First-principles data

With DD-RSH-CAM, we obtain for CdCr2GeO6 [R3] a calculated band gap of 5.1 eV.
Calculations on intermetallic TaRuFe₂ [P4/mmm] with MS1 yield a calculated band gap of 0.0 eV.
Calculations on AlZnCo₂Rh₂Ti₂ [P4̄m2] (P-4m2 order with 100% unlike pairs) with LDA yield a calculated band gap of 0.0 eV.
With optB86b-vdW+SOC, we obtain for Sc5HfCu4 [P4/mmm] a calculated band gap of 0.0 eV.
Calculations on BiPb₄SbBr₂ [P2/m] with HSE12s yield a calculated band gap of 0.0 eV.
Calculations on Nb₃TiS₄Se₄ [P3m1] with r2SCAN+D3(BJ) yield a calculated band gap of 0.0 eV.
Calculations on Au4Pt3 [Imm2] (on the lattice of Ru4Pt3) with PBEsol yield a calculated band gap of 0.0 eV.
With LDA, we obtain for C18H10Cl2O2S2 [P-1] (at 0.5 GPa) a calculated band gap of 1.2 eV. In experiments on C18H10Cl2O2S2 (P-1) at ambient pressure, the optical gap is 2.08 eV (295 K, optical spectroscopy).